Simulation summary

Ge3Si3N8 (space group C2), -2% biaxial strain in the (100) plane by PBEsol → mean atomic volume 10.2 Å³/atom
trigonal ScGa2N3 (space group No. 156), on the lattice of ScIn2N3 by PET-OMAD-S (machine-learned potential) (remark: without LO-TO splitting) → highest optical phonon frequency at Γ 533 cm^-1
spinel zinc thiochromite (space group No. 227), spins ferromagnetic by TASK → calculated bandgap 1.40 eV
trigonal Se (space group P3121), +1% biaxial strain in the (0001) plane by r²SCAN+D3(BJ) → calculated bandgap 1.20 eV; vs lab value: unstrained Se (P3121): band gap = 1.79 eV
potassium iodide, 2D slab by LDA → E_vac − E_CBM 1.28 eV
orthorhombic Fe2Co3Au3 (space group No. 47) by PW91 → calculated bandgap 0.00 eV
AgNiAl2 (space group P-6m2) by r²SCAN → mean atomic volume 14.3 Å³/atom
MnP-type iron monoarsenide (space group No. 62), +1.5% biaxial strain in the (100) plane by LAK (remark: doubtful) → average DOS within approximately ±0.2 eV of the Fermi level 0.085 states/eV per atom
anhydrite (CaSO4) (space group Cmcm), -4.5% biaxial strain in the (010) plane, other dimensions held by LDA → calculated smallest valence-to-conduction band gap at the same k-point 6.936 eV
LiAgN2O4 (space group Cm) by SevenNet-l3i5+D3(BJ) (machine-learned potential) → mean atomic volume 11.4 Å³/atom
monoclinic Eu2SmGa11 (space group No. 12) by PBE+U → formation energy from the elements -0.42 eV atom⁻¹
monoclinic Sn2PbSiO8 (space group No. 3) by r²SCAN+rVV10 (remark: doubtful) → harmonic average of the effective mass of holes over crystal directions 2.404 m_e
orthorhombic CrFeNb2O8 (space group No. 44) by PBE+U → largest local magnetic moment (spin contribution) 4.300 μ_B
trigonal Cd2HgS2Se (space group No. 156) by optB86b-vdW → formation energy from the elements -0.49 eV atom⁻¹
RuCoTi2Si8 (space group P2/m) by PBEsol (remark: doubtful: it includes the strain energy of another functional's geometry) → formation energy from the elements -0.41 eV atom⁻¹
TiSi2O6 (space group C222) by LDA → mean atomic volume 15.5 Å³/atom
tetragonal Zn4SSeTe2 (space group No. 111) by PBEsol → mean atomic volume 24.2 Å³/atom
La2Ti2O7 (space group Cmc21), -0.5% biaxial strain in the (010) plane by PBEsol → cell parameter a 3.873 Å, b-axis length 25.53 Å, lattice constant c 5.501 Å, mass per unit volume 5.930 g/cm^3, mean nearest-neighbour distance 1.968 Å, minimum distance from La to its nearest neighbors 2.391 Å; vs lab value: unstrained La2Ti2O7 (P21): density = 5.6 g/cm³
CoNiTe2 (space group P-3m1), +1% uniaxial strain along [0001] by SevenNet-l3i5 (machine-learned potential) → wavenumber of the lowest-lying optical phonon at the Brillouin zone centre (negative if imaginary) 13.02 cm^-1
L10 PtPd, -1.5% biaxial strain in the (001) plane, other dimensions held by PBE → average DOS within approximately ±0.2 eV of the Fermi level 1.719 states/eV per atom
monoclinic Nb6C5 (space group C2/m) by LDA → mean atomic volume 11.8 Å³/atom; vs lab value: volume = 12.00 Å³/atom (diffraction)
trigonal Hf3TaNb2C6 (space group No. 164), +2.4% biaxial strain in the (11-20) plane by PET-MAD-S 1.6 (machine-learned potential) → mean atomic volume 12.2 Å³/atom
Al3PAs2 (space group I-4m2) by PBE → calculated bandgap 1.49 eV
monoclinic MoFeNi (space group No. 11) by PBE → net spin moment 0.00 μ_B/atom
rhombohedral Sc4Te3 (space group No. 166) by PET-OMat-S (machine-learned potential) → mean atomic volume 26.1 Å³/atom
monoclinic WMoC2O2 (space group No. 8) by PBE+D3(BJ) → minimum distance from W to its nearest neighbors 2.093 Å, maximum first-shell W–neighbour separation r_max 2.127 Å
CaCu5-type LaNi5 (space group P6/mmm), +3% biaxial strain in the (11-20) plane by PBEsol (remark: doubtful: the average over energy may be far from the value at the Fermi level itself, and can even change the other way) → average DOS within approximately ±0.2 eV of the Fermi level 1.071 states/eV per atom
monoclinic CoNi3Cu2Sn2 (space group No. 6) by MACE-MPA-0 (machine-learned potential) → wavenumber of the lowest-lying optical phonon at the Brillouin zone centre (negative if imaginary) 84.69 cm^-1
Ga5As3Sb2 (space group R3m), +3.6% biaxial strain in the (11-20) plane, other dimensions held by PET-OMat-S (machine-learned potential) → energy difference ΔE with respect to the unstrained lattice 24.93 meV atom⁻¹, mean biaxial stress (tension positive) 3.855 GPa
rhombohedral GaSbSeTe2 (space group No. 160) by PBE+D3(BJ) → density of states at the Fermi energy 0.162 states/eV per atom
Zr4Nb2CN5 (space group Pm), -2% biaxial strain in the (100) plane by PBEsol → maximum first-shell Nb–neighbour separation r_max 2.324 Å, out-of-plane strain normal to (100) 1.716 %
Sn2Si6C7Ge (space group P3m1), +0.8% biaxial strain in the (0001) plane by GFN1-xTB (tight binding) → average DOS within approximately ±0.4 eV of the Fermi level 0.046 states/eV per atom, energy difference ΔE with respect to the unstrained lattice 1.900 meV atom⁻¹, mean biaxial stress (tension positive) 2.829 GPa